First-principles data

CsFeF4 (space group No. 129), neutral iron vacancy (V(Fe)), calculated in a cell of 24 atoms; HSE06 (remark: not the ground state); calculated widest gap near the Fermi level 2.063 eV; calculated gap between filled and empty levels 2.063 eV; net spin moment of the cell 14 μB; largest spin moment on one atom 3.889 μB
CuAsSe2 (space group No. 62), neutral interstitial copper (Cu(i)), 32-atom simulation cell, with respect to the elemental phases; r2SCAN+D3(BJ); defect formation energy 0.82 eV
VB2F8 (space group No. 12), oxygen atom occupying a fluorine lattice site (O(F)) (site 3 of 3), dopant: O, 3.12%; rMS-RPBEl; net spin moment of the cell 11 μB; largest spin moment on one atom 2.738 μB
Ta3Ru4Al (space group No. 123); MS-PBEl; density of states within about 0.4 eV of the Fermi level 0.550 states/eV per atom
Mn6N (space group No. 12), neutral manganese vacancy (V(Mn)), calculated in a cell of 28 atoms; r2SCAN+rVV10 (remark: doubtful); density of states within about 0.4 eV of the Fermi level 0.763 states/eV per atom; spin polarisation near the Fermi level 5.38 %; net spin moment of the cell 10.99 μB; largest spin moment on one atom 2.739 μB
Nb2CN (space group No. 187); HSE06; density of states within about 0.4 eV of the Fermi level 0.331 states/eV per atom
IrCoCu2Al6 (space group No. 156), gold atom occupying an iridium lattice site (Au(Ir)), 1/4 substitution; SOGGA (remark: doubtful: it includes the strain energy of another functional's geometry); substitution energy 1.06 eV
LaAuIn, (001)-oriented slab, slab thickness of about 12 Å, indexed in the ordered cell, La atoms nearest the surface replaced with Sr; PBEsol+D4; calculated band gap 0.00 eV
Mo5S7SeTe2 (space group Cm); rVV10; lowest optical phonon at the zone centre (negative if imaginary) 50.21 cm⁻¹
ordered Cd0.75Zn0.25S0.5Te0.5 (space group No. 6), iodine atom occupying a sulfur lattice site (I(S)) (next to 4 Cd), 1/8 substitution; r2SCAN+D4+SOC (remark: doubtful: it includes the strain energy of another functional's geometry); substitution energy 1.55 eV
HfIrCoIn (space group No. 216), (1 1 0) surface, t_film = 4.5 Å; PBEsol+DMFT; largest lasting moment of a d shell in the paramagnet 0.266 μB; largest instantaneous moment of a d shell 1.450 μB; mass enhancement of the quasiparticles 1.338
BaLaSi2 (space group P21/m), Lu substituting for Ba, 1 in 8; GGA-PBEsol; substitution energy 0.49 eV
wolframite NiWO4; GGA-PBEsol (remark: not the ground state); lattice constant a 4.530 Å; lattice constant b 5.624 Å; lattice constant c 4.893 Å; density 8.166 g/cm³; mean distance to the nearest neighbour 1.878 Å; β of the conventional cell 90.13 °; vs observed: a = 4.599, b = 5.664, c = 4.91 Å (powder X-ray diffraction, on the paper's own axes)
U2SbN2 (space group No. 139), (1 0 0) surface, t_film = 3.8 Å; PBEsol+D3(BJ)-ATM; density of states within about 0.2 eV of the Fermi level 1.542 states/eV per atom; spin polarisation near the Fermi level 86.97 %; largest spin moment on one atom 1.057 μB
ZnTaNbN4 (space group No. 74); GGA-PBEsol; elastic Debye temperature 557.5 K
Pd8GaTe2 (space group No. 2); r²SCAN; density of states within about 0.4 eV of the Fermi level 0.402 states/eV per atom
Y2SiSe (space group No. 166), (10-10) surface, t_film = 7.0 Å; GGA-PBEsol; surface energy 1.59 J/m2
Hf8Al (space group No. 139), (1 0 0) surface, t_film = 9.4 Å; r²SCAN; density of states within about 0.2 eV of the Fermi level 1.040 states/eV per atom
Be3HgMg2Te6 (space group No. 8); r²SCAN; hole mass (harmonic mean over directions) 0.452 m_e
DyNiIn2 (space group No. 63), (0 0 1) surface, t_film = 3.7 Å; r2SCAN+SOC; density of states within about 0.2 eV of the Fermi level 1.409 states/eV per atom; largest spin moment on one atom 4.366 μB; largest orbital moment on one atom, in size 0.866 μB
Cs6Sn2Bi3Sb3 (space group No. 1); r²SCAN; density of states within about 0.4 eV of the Fermi level 0.142 states/eV per atom; energy of mixing from Cs3SnSb3 and Cs3SnBi3 in the Cm structure 4.61 meV/atom
Zn6Se4TeS (space group No. 21); LDA; mean electron mass 0.09 m_e
Ni3Cu3S8 (space group No. 166), gold atom occupying a copper lattice site (Au(Cu)) (6-fold site), 1/6 substitution; r2SCAN+SOC; density of states within about 0.4 eV of the Fermi level 0.615 states/eV per atom
La2Mn2CGe2 (space group No. 12), neutral manganese-on-germanium antisite defect (Mn(Ge)), calculated in a cell of 28 atoms; r2SCAN+rVV10; density of states within about 0.4 eV of the Fermi level 0.689 states/eV per atom; spin polarisation near the Fermi level -12.50 %; net spin moment of the cell 27.73 μB; largest spin moment on one atom 3.672 μB